At the PBEsol level, NaLiAl2O4 in C2/m (+1.2% shear strain between [001] and [010]) shows a strain energy per atom of 0.536 meV per atom and a shearing stress of 1.624 GPa.

According to GW (G0W0 from PBE), B1 lithium bromide has a theoretical band gap of 7.27 eV. Experiment gives it a band gap of 7.6 eV.

At the PBE level, W7Mo in C2/m, no. 12 ((001) plane strained biaxially by +1.5%) shows a D(E) averaged from about 0.2 eV below to about 0.2 eV above EF of 0.500 states/eV per atom, a strain energy per atom of 10.98 meV per atom and an avg. in-plane stress (+ = tension) of 7.423 GPa.

At the PBEsol level, NbOs2Al in Fm-3m, no. 225 (remark: without LO-TO splitting) shows a highest Γ-point phonon frequency of 314 cm-1.

According to HSE06@PBE, CdZn3Se4 in P-43m, no. 215 ((001) plane strained biaxially by +1.6%) has a theoretical minimum direct band gap of 1.899 eV. Experimentally, CdZn3Se4 (alloy, F-43m) has a band gap of 2.46 eV (film, 15 K, photoluminescence).

According to PBE, Na4RuIrO6 in C2 (+0.5% uniaxial strain along [100]) has a highest spin magnetic moment among all atomic sites of 1.584 μB.

At the LAK level, a two-dimensional (2D) nanosheet of gallium nitride shows a theoretical minimum direct band gap of 2.763 eV.

At the WC level, cubic aluminum arsenide shows a hole eff. mass (directional harmonic avg.) of 0.230 m₀.

According to LAK, ScPb2NbO6 in Amm2, no. 38 ((001) plane strained biaxially by -2%) has a strain energy per atom of 10.22 meV per atom and an avg. in-plane stress (+ = tension) of -5.520 GPa.

At the PBE+D3(BJ) level, HfZrVTe6 in P3m1, no. 156 shows a magnetic moment of 0.14 μB per atom.

According to LDA, MoFe in Cmme, no. 67 (+2% uniaxial deformation along [100], cell otherwise fixed) has a magnetic moment of 1.05 μB per atom.

According to PW91, ZrMoN2 in R-3m, no. 166 has a D(E) averaged from about 0.2 eV below to about 0.2 eV above EF of 0.547 states/eV per atom and a mean Fermi velocity ⟨vF⟩ of 4.717 10⁵ m/s.

At the PBEsol level, SbTiO3 in P4mm, no. 99 shows a magnetic moment of 0.15 μB per atom.

According to PBE, Cd2HgS2Se in P3m1, no. 156 ((0001) plane strained biaxially by -0.8%) has an out-of-plane strain ε⊥ for the (0001) orientation of 0.675 %.

At the PET-OMAD-S (machine-learned potential) level, Pt2Pd2GeSi3 in Pm (+1% biaxial strain in the (001) plane) shows an atomic volume of 15.2 Å³ per atom.

According to LAK, SnSi5 in I-4m2, no. 119 has a CBM effective mass of 0.30 m₀.